First-principles data

Q: What does LDA give for Pb2Pt (I4/mcm, no. 140)?
A: The bulk modulus is 96 GPa.

Task: estimate the PET-OMAD-S (machine-learned potential) result for Bi2O2Te (I4/mmm, no. 139).
Answer: volume 19.8 Å³ per atom

Task: estimate the PBE result for F6IrRb2 (P-3m1, no. 164).
Answer: density of states within about 0.2 eV of the Fermi level 0.806 states/eV per atom, spin polarisation near the Fermi level -99.55 % and largest spin moment on one atom 0.492 μB

Task: estimate the SevenNet-l3i5 (machine-learned potential) result for Ag4In (P-6m2, no. 187).
Answer: volume 19.3 Å³ per atom

Task: estimate the WC result for Fe2MnNi3 (P2/m, no. 10).
Answer: magnetic moment 1.41 μB per atom

Q: What does PET-OMat-S (machine-learned potential) give for Mo2N4NbZr (P2/m, no. 10)?
A: The formation energy is -0.79 eV per atom.

Task: estimate the PBEsol result for M-YTaO4 (C2/c).
Answer: formation energy -3.34 eV per atom
As measured, it has a formation enthalpy of -2067 kJ/mol, or -3.571 eV/atom (powder, 298 K, oxide melt solution calorimetry).

Q: What does optB86b-vdW give for Au2Mn (I4/mmm, no. 139) ((001) in-plane biaxial strain of +0.8%)?
A: The volume is 16.5 Å³ per atom.

Q: What does PBEsol give for Ge2HfO8Si (Cmmm, no. 65)?
A: The formation energy is -2.42 eV per atom.

Q: What does r2SCAN+D3(BJ) give for AlBNP (R3m, no. 160)?
A: The volume is 11.3 Å³ per atom.

Q: What does GFN1-xTB (tight binding) give for C6HfSi5 (P3m1, no. 156) (remark: doubtful)?
A: The electron effective mass is 3.30 electron masses.

Task: estimate the rev-vdW-DF2 result for a 2D form of MoO10V2W (under an in-plane biaxial strain of +0.5%).
Answer: magnetic moment 0.14 μB per atom

Task: estimate the HSE06 result for Ge2Te5Y2 (P-3m1, no. 164).
Answer: calculated smallest direct gap 1.293 eV

Q: What does optB88-vdW give for Ni2TiZn (Pmmm, no. 47)?
A: The density of states within about 0.2 eV of the Fermi level is 0.813 states/eV per atom, the mean Fermi velocity is 3.182 10⁵ m/s, the shear modulus (Hill average) is 58.01 GPa, the Young's modulus (Hill average) is 156.7 GPa, the Poisson's ratio (Hill average) is 0.351 and the longitudinal speed of sound in a polycrystal is 5.762 km/s.

Q: What does SevenNet-0 (machine-learned potential) give for CoHfSi (F-43m, no. 216)?
A: The lowest optical phonon at the zone centre (negative if imaginary) is 153.4 cm⁻¹.

Task: estimate the PBEsol result for BrCl2La (Pm, no. 6) (+1.5% axial strain in the [100] direction).
Answer: lattice constant a 7.613 Å, lattice constant b 4.335 Å, lattice constant c 7.608 Å, density 4.389 g/cm³, mean distance to the nearest neighbour 2.950 Å and shortest distance from La to its first shell of neighbours 2.900 Å

Task: estimate the PBE result for ZnSiN2 (P3m1) (+3% biaxial strain in the (11-20) plane, other dimensions held).
Answer: calculated smallest direct gap 0.289 eV

Q: What does r2SCAN give for NiSi4Ti (Amm2, no. 38) (at 5 GPa)?
A: The calculated band gap is 0.00 eV.

Q: What does PBE give for CoNiAl (Cm) (+2% biaxial strain in the (001) plane, other dimensions held)?
A: The mean distance to the nearest neighbour is 2.460 Å, the shortest distance from Co to its first shell of neighbours is 2.439 Å and the longest distance from Co to its first shell of neighbours is 3.068 Å.

Q: What does r2SCAN give for GeSi2Sn (P3m1, no. 156) ((0001) in-plane biaxial strain of -3%) (remark: without LO-TO splitting)?
A: The highest zone-center phonon is 400 cm⁻¹.

Q: What does PBEsol give for Sr2ZrSnO6 (P4/m)?
A: The formation energy is -2.86 eV per atom.

Task: estimate the MACE-MPA-0+D3(BJ) (machine-learned potential) result for cuprite (Cu2O) (+3% axial strain in the [111] direction) (remark: without LO-TO splitting).
Answer: highest zone-center phonon 640 cm⁻¹
Measurements on unstrained Cu2O (cuprite, Pn-3m) find a highest zone-centre phonon of 605 cm⁻¹ (single crystal, infrared reflectance with Kramers-Kronig transformation).

Q: What does PBEsol give for AlO6ScY2 (P-6m2, no. 187)?
A: The electron effective mass is 0.88 electron masses.

Q: What does r2SCAN give for Ag2Cu3PdSn2 (Pm, no. 6)?
A: The density of states within about 0.2 eV of the Fermi level is 0.289 states/eV per atom.

Q: What does PBEsol give for cubic O3SrTi?
A: The calculated band gap is 1.79 eV.
When it is measured, the band gap is 3.2 eV (298 K).

Task: estimate the r2SCAN result for a 2D form of HfSSe (remark: doubtful).
Answer: ionization energy 5.98 eV

Q: What does PBE+U give for CuEuIn4 (Cmcm, no. 63)?
A: The formation energy is -0.28 eV per atom.

Task: estimate the PBEsol result for N4NbTi3 (Pm-3m, no. 221).
Answer: density 6.301 g/cm³, mean distance to the nearest neighbour 2.128 Å, lattice constant a 4.256 Å and mean distance from the Nb site to its 6 nearest neighbours 2.128 Å

Q: What does TPSS give for NaLiTa2O6 (Cmmm)?
A: The formation energy is -2.63 eV per atom.

Q: What does LDA give for Al3AsP2 (P3m1, no. 156) (strained +2.25% in shear between [1-100] and [11-20])?
A: The mean distance to the nearest neighbour is 2.363 Å, the shortest distance from P to its first shell of neighbours is 2.353 Å and the longest distance from P to its first shell of neighbours is 2.379 Å.

Q: What does PET-OMAD-S (machine-learned potential) give for AsIn8P7 (Fmm2, no. 42) ((001) in-plane biaxial strain of +2%)?
A: The energy relative to the unstrained cell is 5.347 meV/atom and the mean in-plane stress, positive in tension is 1.615 GPa.

Task: estimate the PBEsol+D3(BJ) result for GeO2 (C2/c, no. 15) (remark: doubtful).
Answer: hole mass (harmonic mean over directions) 5.259 m_e